Formula  Symmetry  System  Theory  Remark  Result  experiment
Na2CdO2  Ibam  -  DFT-PBE  -  volume 16.3 Å³ per atom  -
LiAsTeSe  Cm, No. 8  -  DFT (r2SCAN)  -  formation energy -0.55 eV per atom  -
CaThF5  P212121  -  DFT (r2SCAN)  -  density 5.74 g/cm³; energy above competing phases 200 meV/atom; cohesive energy 5.77 eV/atom  -
SO<sub>2</sub>  Aea2, No. 41  -  hybrid DFT (HSE06)  -  calculated band gap 4.10 eV  -
RuMoF<sub>6</sub>  R-3, No. 148  -  r²SCAN+rVV10  -  density 5.12 g/cm³; energy above competing phases 128 meV/atom; cohesive energy 4.49 eV/atom  -
Fe<sub>2</sub>P<sub>2</sub>O<sub>7</sub>  P-1, No. 2  -  r²SCAN+U  -  volume 11.2 Å³ per atom  volume = 11.12 Å³/atom (diffraction)
Ba<sub>2</sub>Ag<sub>2</sub>NiO<sub>2</sub>S<sub>2</sub>  I4/mmm, No. 139  -  DFT (r2SCAN)  -  density 6.38 g/cm³; energy above competing phases 153 meV/atom; cohesive energy 4.37 eV/atom  -
LiNiBr<sub>3</sub>  R3c, No. 161  -  r²SCAN+U+rVV10  -  largest altermagnetic splitting 0.17 eV; lead of the best altermagnetic order over the best other 15.9 meV per magnetic atom  -
MnBr3  P-31m  -  r²SCAN+rVV10  -  largest atomic moment 3.91 μB; magnetisation 0.43 T; size of the spin polarisation at Fermi level 100 %; lead of parallel spins over the best other order 4 meV per magnetic atom  -
RbNaNiO<sub>3</sub>  C2/c, No. 15  -  DFT (r2SCAN)  -  density 4.29 g/cm³; energy above competing phases 54 meV/atom; cohesive energy 3.76 eV/atom  -
LuMnCo4  P63mc  -  DFT (r2SCAN)  -  magnetic moment 1.71 μB per atom  -
Cs<sub>3</sub>NiO<sub>3</sub>  C2/m, No. 12  -  DFT (r2SCAN)  -  density 5.21 g/cm³; energy above competing phases 9 meV/atom; cohesive energy 3.45 eV/atom  -
Co2Al3  P-3m1  (0001) surface  DFT (r2SCAN)  -  work function 4.46 eV  -
TlCuFe2O4  Fmm2, No. 42  -  a study of an altermagnet's splitting in HSE06 (with r²SCAN+rVV10's k-mesh correction)  from a coarse k-mesh  mean altermagnetic splitting in HSE06 0.077 eV  -
Heusler Ru<sub>2</sub>TaAl  -  -  DFT (r2SCAN)  -  bulk modulus 261 GPa  -
alpha-Ga<sub>2</sub>O<sub>3</sub>  -  -  DFT-PBE  -  magnetic moment 0.00 μB per atom  -
Pb(OH)2  Fdd2  -  r²SCAN+rVV10  without LO-TO splitting  highest zone-center phonon 3552 cm⁻¹  -
MnTaO<sub>2</sub>F<sub>4</sub>  P1, No. 1  -  r²SCAN+U  -  formation energy -3.06 eV per atom  -
NiFe<sub>2</sub>S<sub>2</sub>  C2, No. 5  -  r²SCAN+rVV10  -  formation energy -0.29 eV per atom  -
Tl<sub>2</sub>HgSnSe<sub>4</sub>  I-42m, No. 121  temperature: 300, carriers: holes, doping: 19  strained cells' stresses (r²SCAN+rVV10)  -  longitudinal modulus, as AMSET was given it 51 GPa  -
RbHgCl<sub>3</sub>  P4/mbm, No. 127  -  DFT (r2SCAN)  -  magnetic moment 0.00 μB per atom  -
RbCrCl<sub>3</sub>  C2/c, No. 15  -  DFT (r2SCAN)  -  largest atomic moment 3.38 μB; magnetisation 0.00 T; lead of parallel spins over the best other order -44 meV per magnetic atom  -
PdAs<sub>3</sub>  Im-3, No. 204  -  DFT (r2SCAN)  -  formation energy -0.21 eV per atom  -
NaMg2GaS4  I-42m  -  hybrid DFT (HSE06)  -  calculated least direct gap 4.18 eV  -
Bi<sub>2</sub>ONI  Cccm, No. 66  -  hybrid DFT (HSE06)  -  calculated band gap 1.85 eV  -
Dy<sub>3</sub>Pt<sub>8</sub>Sb<sub>4</sub>  P-43m, No. 215  -  DFT-PBE  -  density 14.02 g/cm³; energy above competing phases 167 meV/atom; states at Fermi level 0.54 per eV per atom  -
CsTiF<sub>4</sub>  P4/nmm, No. 129  -  DFT (r2SCAN)  -  magnetic moment 0.00 μB per atom  -
Y<sub>2</sub>Ni<sub>8</sub>B<sub>2</sub>H<sub>3</sub>  P6mm, No. 183  -  DFT-PBE  -  density 6.94 g/cm³; energy above competing phases 6 meV/atom; cohesive energy 4.81 eV/atom; states at Fermi level 0.22 per eV per atom  -
Li<sub>4</sub>Fe<sub>3</sub>MoO<sub>8</sub>  R-3m, No. 166  -  r²SCAN+U  -  density 4.63 g/cm³; energy above competing phases 18 meV/atom  -
Ta<sub>2</sub>WRu  Fm-3m, No. 225  -  DFT (r2SCAN)  -  volume 16.2 Å³ per atom  -
YAgSe<sub>2</sub>  P-42<sub>1</sub>m, No. 113  -  r²SCAN+rVV10  -  magnetic moment 0.00 μB per atom  -
Tl6ThI10  C2/m, No. 12  -  r²SCAN+rVV10  -  volume 44.7 Å³ per atom  -